First-principles data

With DFT (r2SCAN), we obtain for Na2Cu2ZrSe4 [C2/m] an optical absorption per unit volume of a small spherical particle in water between 400 and 700 nm of 14 μm²/μm³ and an optical absorption per unit volume of a small spherical particle in water between 700 and 1350 nm of 1.5 μm²/μm³.

Calculations on Ba2TiSe2S2 [I4/mmm] with r2SCAN+rVV10 yield a bulk modulus B of 59 GPa.

With r2SCAN+U, we obtain for Sc2RhPuO8 [Cmmm] a theoretical band gap Eg of 0.10 eV.

Calculations on orthorhombic Sn3S [Pmm2] with r2SCAN+rVV10 yield a Fermi-level DOS including spin-orbit effects of 0.34 per eV per atom.

Calculations on LaNiSi [I41md] with DFT (r2SCAN) yield a CIELAB lightness L* of 76, a CIE a* of 2, a CIE 1976 b* coordinate of 10 and a chroma (C*ab) of 10.

Calculations on orthorhombic BaLa2H8 [Immm] with hybrid DFT (HSE06) yield a theoretical minimum vertical gap between the valence and conduction bands of 2.94 eV and a theoretical band-gap energy (incl. SOC) of 2.34 eV.

With r2SCAN shifted to the HSE06 gap, we obtain for tetragonal MgO (magnesia) [P4_2/mnm] an ordinary refractive index at 589 nm of 1.64 and a real part of the refractive index for E ∥ c at 589 nm of 1.63. In experiments on MgO (Fm-3m), the refractive index is 1.74 (at 589 nm) and the refractive index is 1.736 (mean index).

With DFT (r2SCAN), we obtain for ZrTi5Zn6 [Immm] an average QTAIM atomic volume of Zr of 16.1 Å3, an average QTAIM atomic volume of Ti of 12.3 Å3 and an average QTAIM atomic volume of Zn of 18.7 Å3.

With DFT (r2SCAN), we obtain for orthorhombic Zr2NiAl5 [Pbam] (remark: metallic, and in good metals electrons carry most of the heat) a B/G of 1.40, a longitudinal acoustic velocity of 7.02 km/s, a transverse acoustic velocity of 4.24 km/s, an average sound speed v_avg of 4.69 km/s, a Debye temperature of 550 K and a minimum lattice thermal conductivity of 1.3 W/mK.

Calculations on C13H17NO3 [Cc] with r2SCAN+rVV10 yield an average QTAIM atomic volume of C of 9.3 Å3, an average QTAIM atomic volume of H of 6.1 Å3, an average QTAIM atomic volume of O of 17.1 Å3 and an average QTAIM atomic volume of N of 12.7 Å3.

Calculations on Y6MgRu5 [Immm] with DFT (r2SCAN) yield an average QTAIM atomic volume of Y of 15.3 Å3, an average QTAIM atomic volume of Mg of 10.0 Å3 and an average QTAIM atomic volume of Ru of 28.7 Å3.

Calculations on CsNi2Se3 [P-3m1] with r2SCAN+rVV10 shifted to the HSE06 gap yield a theoretical absorption onset energy minus bandgap of 0.22 eV, an absorption threshold for vertical transitions at α = 10 μm⁻¹ of 1.28 eV, an optical absorption coefficient for vertical transitions at a wavelength of 589 nm of 35 per μm and an ideal PCE at 0.5 μm absorber thickness (direct transitions only) of 25.2 %.

With DFT (r2SCAN), we obtain for Rh2(SeO3)3 [P63/m] an electron effective mass in the ab plane of 3.2 mₑ and a c-axis electron effective mass of 5.2 mₑ.

With r2SCAN+rVV10, we obtain for trigonal CsNaNpBr6 [P-31c] a basal-plane hole effective mass of 47 mₑ and a hole eff. mass (c direction) of 48 mₑ.

Calculations on tetragonal Co3Pt [I4/mmm] with DFT (r2SCAN) yield a plasma energy of 6.37 eV, an rms band velocity at the Fermi level of 4.89 ×10⁵ m/s, a ρ·λ of 7.64 ×10⁻¹⁶ Ω m², a minimum plasma energy ħω_p of 6.29 eV, a highest plasma frequency ωp in any direction of 6.51 eV and a figure of merit ρλ along the optimal transport axis of 7.59 ×10⁻¹⁶ Ω m².

With hybrid DFT (HSE06), we obtain for perovskite lutetium chromite a theoretical minimum vertical gap between the valence and conduction bands of 4.52 eV.

With DFT (r2SCAN), we obtain for V12FeAl3 [Pmmm] a minimum V–V interatomic distance of 2.21 Å, a nearest-neighbour bond length d(V–Fe) of 2.58 Å and a nearest-neighbour bond length d(V–Al) of 2.63 Å.

Calculations on monoclinic RbCr2Se4 [C2/m] with r2SCAN+rVV10 yield a magnetic moment per atom of 0.76 μB/atom.

Calculations on trigonal Ir2Ga3 [P-3m1] with DFT (r2SCAN) yield a stiffness matrix element C11 of 268 GPa, a stiffness matrix element C12 of 140 GPa, a stiffness matrix element C13 of 140 GPa, a stiffness matrix element C33 of 320 GPa, a stiffness matrix element C44 of 45.8 GPa and a stiffness matrix element C14 of -13.8 GPa.

Calculations on CoGe [Pnma] with r2SCAN shifted to the HSE06 gap yield an a-axis refractive index at 589 nm of 5.32, an index of refraction along b at a wavelength of 589 nm of 7.45 and a real part of the refractive index for E ∥ c at 589 nm of 7.09.

Calculations on Mg2Ni3Ga [R-3m] with DFT (r2SCAN) yield a principal EFG component Vzz at the Mg site of -0.47 ×10²¹ V/m², a magnesium electric field gradient (EFG) asymmetry parameter of 0.00, a size of the Mg NMR quadrupolar coupling CQ of 2.25 MHz, a Mg NQR frequency ν_NQR (highest line) of 0.675 MHz, a principal EFG component Vzz at the Ni site of -4.75 ×10²¹ V/m² and a nickel electric field gradient (EFG) asymmetry parameter of 0.39.

With r2SCAN+U, we obtain for triclinic VP2O7 [P-1] an average volume per atom of 12.6 Å³ per atom. In the lab, it shows a volume of 13.61 Å³/atom (293 K, diffraction).

Calculations on tetragonal OsBe3 [I4/mmm] with DFT (r2SCAN) yield a theoretical minimum vertical gap between the valence and conduction bands of 1.15 eV and a theoretical band-gap energy (incl. SOC) of 0.17 eV.

With r2SCAN+rVV10, we obtain for monoclinic C3H5F5N2O2V2 [P2_1] a hull distance of 121 meV atom⁻¹, a crystal binding energy relative to isolated atoms of 4.92 eV atom⁻¹ and a crystallographic density Dx of 2.55 g/cm³.

Calculations on cubic MgPtAs [F-43m] with DFT (r2SCAN) yield a D(EF) of 0.42 per eV per atom.

With DFT (r2SCAN), we obtain for orthorhombic PtAgAu2 [Cmmm] an unscreened Drude plasma energy of 6.49 eV, a minimum Drude plasma frequency over polarization directions of 6.02 eV, a lowest-energy plasmon of 22.16 eV, a plasmonic quality factor −ε1/ε2 at 633 nm of 0.52, a solar-weighted absorptance of an optically thick sample of 32 % and a light transmittance τv of a 10 nm layer of 28 %.

Calculations on orthorhombic BaPt3GeP [Cmcm] with DFT (r2SCAN) yield a CIELAB lightness L* of 73, a CIE a* of 4, a CIE 1976 b* coordinate of -2 and a chroma (C*ab) of 5.

Calculations on tetragonal MgNiSn [P4/nmm] with DFT (r2SCAN) yield a plasma energy of 5.62 eV, an rms band velocity at the Fermi level of 6.32 ×10⁵ m/s, a ρ·λ of 10.2 ×10⁻¹⁶ Ω m², a minimum plasma energy ħω_p of 5.12 eV, a highest plasma frequency ωp in any direction of 5.86 eV and a figure of merit ρλ along the optimal transport axis of 9.27 ×10⁻¹⁶ Ω m².

With r2SCAN+rVV10, we obtain for monoclinic C6H10Cu2N20 [P2_1/c] a principal EFG component Vzz at the Cu site of -9.34 ×10²¹ V/m², a copper electric field gradient (EFG) asymmetry parameter of 0.26, a size of the Cu NMR quadrupolar coupling CQ of 49.7 MHz and a Cu NQR frequency ν_NQR (highest line) of 25.1 MHz.

Calculations on monoclinic Zr6P2N [C2/m] with DFT (r2SCAN) yield a bulk resistivity times mean free path along the axis where the product is largest of 36.6 ×10⁻¹⁶ Ω m².

With DFT (r2SCAN), we obtain for orthorhombic CuAu6Zn5 [Cmmm] a 3d-projected local density of states at the Fermi level per eV per copper atom of 0.088, a 5d-projected local density of states at the Fermi level per eV per gold atom of 0.056 and a 3d-projected local density of states at the Fermi level per eV per zinc atom of 0.005.

Calculations on tetragonal ordered Ta1.5Nb0.5Fe [P4/mmm] with DFT (r2SCAN) yield an average volume per atom of 15.7 Å³ per atom.